{"formula": "LaBaPSe", "sg": "R3m", "xc": "PBEsol", "K0 [GPa]": 55}
{"formula": "Nb4W2CoCu", "sg": "R-3m", "xc": "SevenNet-0 (machine-learned potential)", "K0 [GPa]": 209}
{"formula": "Al3Pt2", "sg": "P-3m1", "xc": "PBEsol", "K0 [GPa]": 167}
{"formula": "PdZrSi", "sg": "Pnma", "xc": "PET-OMat-S (machine-learned potential)", "K0 [GPa]": 155}
{"formula": "Ba2KO6I", "sg": "Fm-3m", "xc": "PBEsol", "K0 [GPa]": 83}
{"formula": "GaIn2Sc2N5", "sg": "R-3m", "xc": "PET-OMat-S (machine-learned potential)", "K0 [GPa]": 179}
{"formula": "Zn2Pt2La", "sg": "I4/mmm", "xc": "vdW-DF2", "K0 [GPa]": 89}
{"formula": "TiNi2Pt", "sg": "P4/mmm", "xc": "PET-OMat-S (machine-learned potential)", "K0 [GPa]": 215}
{"formula": "PtPd2Al", "sg": "P4/mmm", "case": "on the lattice of PtPd2In", "xc": "PET-OMat-S (machine-learned potential)", "K0 [GPa]": 109}
{"formula": "ZrS2 (zirconium disulfide)", "sg": "P6_3mc", "xc": "rVV10", "K0 [GPa]": 38, "experiment": "ZrS2 (P-3m1): bulk modulus 32.7 GPa (powder, synchrotron XRD without pressure medium)"}
{"formula": "PtCo3Ni", "sg": "R3m", "xc": "PET-OMat-S (machine-learned potential)", "K0 [GPa]": 206}
{"formula": "In2AuPt3Ce4", "sg": "Amm2", "xc": "PET-OMat-S (machine-learned potential)", "K0 [GPa]": 87}
{"formula": "VCuSn2", "sg": "P4/mmm", "xc": "r2SCAN", "remark": "not the ground state; doubtful", "K0 [GPa]": 106}
{"formula": "ZrNbInC", "sg": "P-3m1", "xc": "PBEsol", "K0 [GPa]": 149}
{"formula": "MgSn4Se5", "sg": "I4/m", "xc": "PBEsol", "K0 [GPa]": 53}
{"formula": "PtSn2Te6", "sg": "P-3m1", "xc": "BEEF-vdW", "K0 [GPa]": 27}
{"formula": "CaLaGa4", "sg": "F-43m", "xc": "HSE06", "K0 [GPa]": 60}
{"formula": "In3NiAg12", "sg": "P4/mmm", "xc": "SevenNet-l3i5 (machine-learned potential)", "K0 [GPa]": 87}
{"formula": "C12H32N2Se9", "sg": "C2", "xc": "HSE06+D3(BJ)", "K0 [GPa]": 8}
{"formula": "InCuNi2", "sg": "P4/mmm", "xc": "PBEsol", "K0 [GPa]": 164}
{"formula": "Hg3Be3SeTe5", "sg": "P3m1", "xc": "r2SCAN", "K0 [GPa]": 49}
{"formula": "Al2PtIrMg4", "sg": "P-6m2", "xc": "PBEsol", "K0 [GPa]": 99}
{"formula": "PbSnMo6", "sg": "P4/mmm", "xc": "PET-MAD-S 1.6 (machine-learned potential)", "K0 [GPa]": 200}
{"formula": "MgCa2AsN", "sg": "P4/mmm", "xc": "SOGGA", "K0 [GPa]": 73}
{"formula": "CdCs4As2", "sg": "R-3m", "xc": "PET-OMAD-S+D3(BJ) (machine-learned potential)", "K0 [GPa]": 15}
{"formula": "FeN", "sg": "F-43m", "case": "on the lattice of ZnN", "xc": "PBEsol", "K0 [GPa]": 86, "experiment": "unstrained FeN (P63/mmc): bulk modulus 185 GPa (single crystal, single-crystal synchrotron XRD in a diamond anvil cell)"}
{"formula": "PtBa4TeI2", "sg": "P2/m", "xc": "MACE-MPA-0 (machine-learned potential)", "K0 [GPa]": 15}
{"formula": "SrRuAs", "sg": "P4/nmm", "xc": "HSE06+D3(BJ)", "K0 [GPa]": 40}
{"formula": "Na3Nb2S11", "sg": "C2/c", "xc": "PBEsol", "K0 [GPa]": 13}
{"formula": "SnHfZrSe6", "sg": "P3m1", "xc": "BEEF-vdW", "K0 [GPa]": 21}
{"formula": "PtZnLa2O6", "sg": "R-3", "xc": "PBEsol", "K0 [GPa]": 170}
{"formula": "Al2Co", "sg": "Fm-3m", "xc": "LDA", "K0 [GPa]": 133}